We ran r2SCAN on Fe₃Zn₅ (space group Cmmm) and found that its atomic volume is 13 A^3/atom. Experiment gives NiTe2 (P-3m1) a formation enthalpy of -21 kcal/mol (298 K). When 1T-nickel ditelluride is calculated with r2SCAN+rVV10, the formation energy is -0.2 eV atom⁻¹. We ran r2SCAN on Ti₅ON₄ (space group Immm) and found that its G is 174 GPa and its E is 432 GPa. We ran r2SCAN+rVV10 on SrCe₂Cu₄Ge₄ (space group Immm) and found that its specific surface energy of the easiest face in its most favourable termination is 1.15 J m⁻². Experimentally, Ta2PdS6 (C2/m) has a volume of 19.25 Å³/atom (diffraction). We ran rev-vdW-DF2 on Ta₂PdS₆ (space group C2/m) and found that its atomic volume is 19 A^3/atom. We ran r2SCAN+rVV10 on CuCd2InS4 (space group I-4) and found that its atomic volume is 23 A^3/atom. When Li2BaGeO4 (space group I-42m) is calculated with HSE06+D3, the theoretical lowest direct bandgap is 5.84 eV, the bandgap calculated with spin–orbit coupling (SOC) is 5.74 eV, the crystal density is 4.79 g/cm^3 and the signed distance to the hull of all other phases (positive above) is 34 meV per atom. We ran r2SCAN on In2HfF6 (space group P-3m1) and found that its atomic volume is 21 A^3/atom. When ZrTa3C4 (space group I4/mmm) is calculated with r2SCAN, the specific surface energy of the easiest face in its most favourable termination is 1.67 J m⁻² and the Φ (lowest-energy face, lowest-energy termination) is 3.17 eV. When the (023) facet of Ti₄Nb₃Mo₂ (space group P-1) is calculated with PBEsol, the specific surface energy is 2.3 J m⁻². When Ba₄Ni₂Zn (space group P-3m1) is calculated with PBEsol, the G is 10 GPa and the E is 26 GPa. We ran r2SCAN+rVV10 on K₂HgO₂ (space group I4/mmm) and found that its magnetic moment per atom is 0.0 Bohr magnetons per atom.